DFT results

otavite (cadmium carbonate) in #167; revTPSS; incompressibility: 97 GPa [experimental value: bulk modulus = 97 GPa]
EuGeLi2S4 in #121, on the r2SCAN structure; B3LYP; calculated minimum direct energy gap: 2.34 eV
strontium bismuth niobate (SrBi2Nb2O9) in #36; LDA (remark: the highest of several in any direction); longitudinal optical phonon frequency at the Γ point: 890 cm^-1
scheelite calcium tungstate, on the r2SCAN structure; G0W0@r²SCAN, plus r²SCAN's shift by spin-orbit coupling; calculated band gap Eg: 6.52 eV
zinc-blende ZnSe in F-43m; SCAN; elastic modulus C33: 90.4 GPa; elastic modulus C44: 43.0 GPa; elastic modulus C66: 43.0 GPa [experimental value: C44 = 40.6 GPa (295 K, ultrasonic pulse echo)]
GeK4P4S12 in #15; r²SCAN+D3; E_f: -0.80 eV/atom
D8m pentamolybdenum trisilicide; r2SCAN; a-axis length: 9.651 Å; c-axis lattice parameter: 4.899 Å [experimental value: a = 9.648, c = 4.913 Å (W5Si3 type)]
cobalt triantimonide skutterudite; PBEsol; E_f: -0.22 eV/atom [experimental value: formation enthalpy = -15 kcal/mol (298 K)]
CsCuS6 in #2; r2SCAN; calculated minimum direct energy gap: 1.31 eV [experimental value: band gap = 2.2 eV]
rock salt calcium sulfide; PBEsol; E_f: -2.21 eV/atom [experimental value: formation enthalpy = -482 kJ/mol (cubic)]
rutile-type manganese(II) fluoride, on the r2SCAN+U structure; RPA (remark: from α-Mn and F₂ molecules); E_f: -2.91 eV/atom [experimental value: formation enthalpy = -189 kcal/mol (single crystal, 298 K)]
cadmium chloride (CdCl2) in #166, on the r2SCAN+rVV10 structure; CAM-B3LYP; calculated band gap Eg: 7.81 eV [experimental value: band gap = 6.4 eV (single crystal, near-normal-incidence reflectance)]
Ta4AlC3 in P63/mmc; HSE06 (remark: the same as without the splitting, since it is a metal in HSE06); NAC-corrected ω_max at Γ: 701 cm^-1
calcite calcium carbonate; rVV10; elastic modulus C33: 87.5 GPa; elastic modulus C44: 35.6 GPa; elastic modulus C66: 46.8 GPa [experimental value: C33 = 84.3 GPa (calcite, single crystal), C44 = 34.1 GPa (Brillouin spectroscopy), C66 = 43.7 GPa (calcite, single crystal)]
Heusler Co2MnSi in Fm-3m; PBE+D3; V/N: 10.8 Å³ per atom [experimental value: volume = 11.09 Å³/atom (diffraction)]
WB4 in P63/mmc; PBE0; isotropic shear modulus: 230 GPa; isotropic Young's modulus: 556 GPa; isotropic Poisson's ratio: 0.207; elastic modulus C11: 591 GPa; elastic modulus C12: 139 GPa; elastic modulus C13: 101 GPa